Computed values

κ-Hf9W4S; r2SCAN; net magnetic moment μ 0.00 μB/atom
orthorhombic MgCd2Se3 in Cmc2_1; DD-r²SCANH with spin-orbit coupling; calculated energy gap 2.73 eV
chalcopyrite MgSnAs2 in I-42d; r²SCAN+rVV10; lattice thermal conductivity along the most conductive direction at 300 K (BTE, r2SCAN) 13.49 W/m-K
tetragonal NaZnAs in P4/nmm; HSE06, with r²SCAN's spin-orbit correction; calculated bandgap of the photodiode absorber 1.06 eV
orthorhombic BaNd2S4 in Pnma; r²SCAN+rVV10; theoretical density 4.91 g/cm^3; decomposition energy (negative if stable) -25 meV per atom; vs observed: density 4.83 g/cm³ (CaFe2O4 type, X-ray density)
tetragonal Be2SnGeP4 in I-4, (213) face; r2SCAN (remark: may be polar); surface energy σ 1.21 J m⁻²
monoclinic CuC4N2H4Cl2 in C2/m; r²SCAN+rVV10; cell volume per atom 11.2 Å³/atom; vs observed: volume 11.66 Å³/atom (293 K, diffraction)
Li3CrO4 in Pmn21; r²SCAN+U; incompressibility 70 GPa
monoclinic Mo3As2O12 in P2_1/c; HSE06; calculated energy gap 4.29 eV
hexagonal Y2NiP2 in P6_3/mmc, (10-14) face, without spin polarization; r2SCAN; WF 3.58 eV
Zr3TiGe4O12 in Pm, (021) surface; r2SCAN; surface energy σ 0.61 J m⁻²
1T-germanium(II) iodide; Boltzmann equation in r²SCAN+rVV10; mean phonon Γ/ω at 300 K (r2SCAN BTE) 13.80 %
monoclinic K2ThMo3O12 in C2/c; r2SCAN; incompressibility 39 GPa
trigonal Na2CdS2 in P3m1, (11-20) face; r²SCAN+rVV10; surface energy σ 0.50 J m⁻²
tetragonal Pd6SnBi2 in I4mm; r²SCAN+rVV10; modulus of rigidity (G) 31 GPa; Young's modulus of elasticity 86 GPa
tetragonal PdAuPb4 in I422; r2SCAN; net magnetic moment μ 0.00 μB/atom